First-principles data

Formula  Space group  lab value  Functional  Modulus of rigidity (G) [GPa]  Young's modulus of elasticity [GPa]
CuSi  Immm  -  GGA-PBEsol  54  143
Sc17B36Sb  No. 166  -  r2SCAN meta-GGA  191  429
alpha-Ga2O3  No. 167  Ga2O3 (C2/m): shear modulus 79.9 GPa (single crystal, resonant ultrasound spectroscopy); Ga2O3 (R-3c): Young's modulus 283.4 GPa (film, (0001) face, nanoindentation)  r2SCAN meta-GGA  104  271
Ni4GaGe  No. 26  -  r2SCAN meta-GGA  69  186
Ca16Cr15SeO48  No. 2  -  r2SCAN+U  98  251
CuAl31Bi16Sb16  C2  -  r2SCAN+rVV10  20  54
Sr2AlGe3  No. 156  -  r2SCAN meta-GGA  32  80
HfZrSb  No. 139  -  r2SCAN meta-GGA  38  104